Crystal, Space group, experimental value, Functional, Theoretical electronic band gap [eV]
Lu₂Si₂O₇ (lutetium disilicate), "P2₁/c, No. 14", "Lu2Si2O7 (C2/m): optical gap = 7.15 eV (10 K, exciton peak in synchrotron VUV luminescence excitation)", HSE06, 6.69
C₁₀H₁₆N₂O₃S₄, "C2/c, No. 15", -, HSE06, 3.79
TiF₄ (titanium(IV) fluoride), "P2₁/c, No. 14", -, r2SCAN+rVV10, 5.22
SrPd₅Si₃, "Cmcm, No. 63", -, HSE06, 0.00
RaInIO₆, "P312, No. 149", -, HSE06, 3.91
SrAu₅Al₃, "Cmcm, No. 63", -, r2SCAN, 0.00
SrCd₃(CO₃)₄, "R32, No. 155", -, HSE06, 5.06
KAgNiCl6, P312, -, HSE06, 1.39
HgCd₂Te₂Se, "Cmc2₁, No. 36", -, GW (G0W0 from r2SCAN), 1.04
LaScP2, R-3m, -, r2SCAN, 0.00
Mg₂PtSi, "P6₃/mmc, No. 194", -, HSE06, 0.00
monoclinic dilithium carbonate, -, "optical gap = 7.5 eV (roughly, between 7.1 and 7.6 eV by the onset's assumed shape, at 295 K, by reflection electron energy loss spectroscopy)", HSE06, 7.20